Calculated properties

formula; space group; system; functional; result; experiment
NaFeP; P4/nmm; no spin; r²SCAN; "modulus of rigidity 45 GPa; E 108 GPa"; -
nickel titanium oxide; P1; -; r2SCAN+U; E_form -2.41 eV per atom; NiTiO3 (R-3): formation enthalpy = -1202 kJ/mol (298 K, Kubaschewski's thermochemical tables)
K2MnCl4; I4/mmm; -; r2SCAN+U; E_form -1.99 eV per atom; -
RbFe2Br7; C2; -; r²SCAN; magnetization μ_0M (r2SCAN) 0.00 T; -
TiFeH; Pmma; no spin; r²SCAN; "modulus of rigidity 93 GPa; E 241 GPa"; -
PaSiN3; R-3c; -; r²SCAN; magnetic moment per atom 0.00 μB per atom; -
LiZr3I6; P-1; -; r2SCAN+D3; "theoretical density 5.46 g/cm3; E_hull (compound itself excluded from the hull) 48 meV/atom"; -
NiCl2; Fd-3m; -; PBE; magnetic moment per atom 0.67 μB per atom; -